We ran r2SCAN meta-GGA on Sn2GeSi [P-4m2] ([001] axis strained uniaxially by +3%) and found that its strain energy is 5.667 meV per atom and its longitudinal stress in uniaxial tension (+) or compression (−) is 2.294 GPa.
We ran HSE06@PBE on KTaO3 [Pm-3m] (-1% biaxial strain in the (001) plane) and found that its calculated minimum direct band gap is 4.579 eV. When unstrained KTaO3 (Pm-3m) is measured, the smallest direct gap is 4.35 eV (single crystal, spectroscopic ellipsometry).
When wurtzite AlN (6 GPa) is calculated with GW (G0W0 from PBEsol), the calculated minimum direct band gap is 6.051 eV. Experimentally, AlN (wurtzite, P63mc) at ambient pressure has a band gap of 6.23 eV (direct).
When RhTa3 [Pm-3m] is calculated with GGA-PBE, the average DOS within approximately ±0.2 eV of the Fermi level is 1.154 states/eV per atom and the mean magnitude of the group velocity on the Fermi surface is 3.679 10⁵ m/s.
When NbTa2C3 [P-3m1] is calculated with GGA-PBEsol, the volume per atom is 11.0 Å3/atom.
When Mg3TiB8 [P6/mmm] is calculated with r2SCAN meta-GGA (remark: doubtful: it includes the strain energy of another functional's geometry), the mixing energy relative to MgB2 and TiB2 in the P6/mmm structure is 51.25 meV per atom.
We ran DFT-LDA on YScInN3 [P3m1] and found that its effective mass of electrons is 0.45 m0.
When Zn3HgS4 [P-43m] is calculated with GGA-PBEsol, the bulk modulus K is 74 GPa.
We ran GGA-PBEsol on HfWCN [P3m1] and found that its volume per atom is 11.0 Å3/atom.
When B1 ScN ((001) plane strained biaxially by -2.4%) is calculated with GGA-PBEsol, the average DOS within approximately ±0.2 eV of the Fermi level is 0.034 states/eV per atom, the strain energy is 21.14 meV per atom and the avg. in-plane stress (+ = tension) is -13.42 GPa.
We ran GGA-PBEsol on hcp Y [P63/mmc] (+1.5% biaxial strain in the (0001) plane, other dimensions held) and found that its ⟨dNN⟩ is 3.504 Å, its d_min(Y–first shell) is 3.504 Å and its distance from yttrium to the furthest atom in its first coordination sphere is 3.652 Å.
When HfNbN2 [P-6m2] is calculated with GGA-PBEsol (remark: without LO-TO splitting), the ω_max(Γ) is 606 1/cm.
When β-HgS [F-43m] is calculated with GGA-PBE, the volume per atom is 27.0 Å3/atom. Experiment gives it a volume of 25.05 Å³/atom (diffraction).
When Ca2N [R-3m] ((0001) plane strained biaxially by -1.5%) is calculated with revPBE, the average DOS within approximately ±0.2 eV of the Fermi level is 0.274 states/eV per atom, the mean magnitude of the group velocity on the Fermi surface is 5.013 10⁵ m/s, the direction-averaged ωp is 2.788 eV, the bare in-plane plasma frequency ωp,ab is 3.354 eV, the bare c-axis plasma frequency ωp,c is 0.914 eV and the ρ × λ (directional average) is 32.11 10⁻¹⁶ Ω m². In the lab, unstrained Ca2N (R-3m) shows a plasma energy of 2.78 eV (Drude-Lorentz fit to reflectivity).
When AgCuSn [R3m] is calculated with PET-MAD-S 1.6 (machine-learned potential), the C44 is 34.02 GPa, the VRH Poisson's ratio is 0.364, the longitudinal wave speed cL in a polycrystal is 3.625 km/s, the aggregate shear-wave velocity VS is 1.674 km/s and the Debye temperature ΘD from the average sound velocity is 213.8 K.
When 2H graphite (C) is calculated with PBE+D2, the volume per atom is 8.5 Å3/atom. In experiments on it, the volume is 8.82 Å³/atom (diffraction).
When zinc blende CdTe [F-43m] is calculated with PBEsol0, the calculated minimum direct band gap is 2.004 eV. Experimentally, CdTe (F-43m) has a band gap of 1.44 eV.
We ran HSE06 hybrid DFT on NaInSe2 [R-3m] and found that its calculated band gap Eg is 1.90 eV.
When TlInS2 [I4/mcm] is calculated with DFT-LDA (remark: doubtful: it includes the strain energy of another functional's geometry), the formation energy from the elements is -0.57 eV atom⁻¹.
We ran GGA-PBEsol on BaAlGeH [P3m1] (+2% biaxial strain in the (0001) plane, other dimensions held) (remark: doubtful) and found that its hole effective mass (harmonic mean over directions) is 0.541 m0.
When Nb2HfCN2 [I4/mmm] is calculated with WC, the average DOS within approximately ±0.2 eV of the Fermi level is 0.399 states/eV per atom.
When wurtzite BAs [P6_3mc] is calculated with PET-OMAD-S (machine-learned potential) (remark: without LO-TO splitting), the ω_max(Γ) is 693 1/cm. Measurements on BAs (zinc blende, F-43m) find a highest zone-centre phonon of 697.7 cm⁻¹ (single crystal, Raman spectroscopy).
When antifluorite Mg2Ge (3 GPa) is calculated with HSE06 hybrid DFT, the calculated band gap Eg is 0.50 eV. Experimentally, Mg2Ge (Fm-3m) at ambient pressure has a band gap of 0.57 eV (optical indirect gap).
When LaOCl [P4/nmm] (at 1.5 GPa) is calculated with HSE06@PBE, the calculated minimum direct band gap is 6.082 eV.